| compound | space group | system | functional | remark | result | measured |
|---|---|---|---|---|---|---|
| CdKSb(100) surface | #129 | slab thickness = 4.8 Å | GGA-PBEsol | - | surface energy 0.36 J m⁻² | - |
| AlPO₄ | #82 | V_P⁰, biaxially strained by -1.5% in the (001) plane, cell of 48 atoms | r²SCAN | - | total spin moment per cell 5 μB; maximum site-projected spin moment 1.065 μB | - |
| B27 TiSi(001) surface | - | slab thickness = 10.0 Å | GGA-PBE | - | work function φ 4.08 eV | - |
| WZ GaAs(10-10) surface | - | slab thickness = 3.4 Å | HSE06@PBE | - | calculated bandgap energy 2.45 eV | bulk GaAs (F-43m): band gap = 1.5 eV (0 K) |
| orthorhombic GeSe | - | - | LDA | - | average volume per atom 21.8 Å3/atom | volume = 22.57 Å³/atom (diffraction) |
| GeSi₅(100) surface | #119 | H-passivated thin film, t = 5.9 Å | BLYP | - | ionization potential (IP) 4.60 eV | - |
| Ta₂N(10-10) surface | #164 | slab thickness = 8.1 Å | PET-OMat-S (machine-learned potential) | - | surface energy 2.68 J m⁻² | - |
| ordered Ga₀.₈Al₀.₂P(100) surface | #44 | slab thickness = 5.8 Å | r²SCAN | - | electron affinity χ 4.99 eV | - |
| YLaO₃(010) surface | #11 | slab thickness = 5.6 Å | WC | doubtful: it includes the strain energy of another functional's geometry | surface energy 1.39 J m⁻² | - |
| Ca₂NI(11-20) surface | #166 | slab thickness = 3.8 Å | GGA-PBE | - | electron affinity χ 1.96 eV | - |
| γ-TeO2 | P212121 | (001) surface, 13.2 Å film | HSE06@PBE | - | calculated bandgap energy 4.23 eV | bulk TeO2 (P41212): optical gap = 3.5 eV |
| ordered PbS₀.₇₅Se₀.₂₅ | #65 | Al_Pb (next to 5 S and 1 Se), +1.5% biaxial strain in the (001) plane (cubic {110}), 6.25% Al substitution | GGA-PBE | - | calculated largest energy gap near the Fermi level 0.468 eV; calculated E_LUMO − E_HOMO 0.000 eV | - |
| Al2PAs | R-3m | (11-20) surface, 9.1 Å film | r²SCAN | - | average DOS within approximately ±0.2 eV of the Fermi level 0.279 states/eV per atom | - |
| NiPtSi₂(010) surface | #26 | slab thickness = 5.9 Å | GGA-PBEsol | doubtful: it includes the strain energy of another functional's geometry | surface energy 2.43 J m⁻² | - |
| 1T-VTe₂ | #164 | - | LDA | - | total magnetic moment per atom 0.08 μB per atom | - |
| Nb3Cd | Pm-3n | - | LDA | - | average volume per atom 17.4 Å3/atom | - |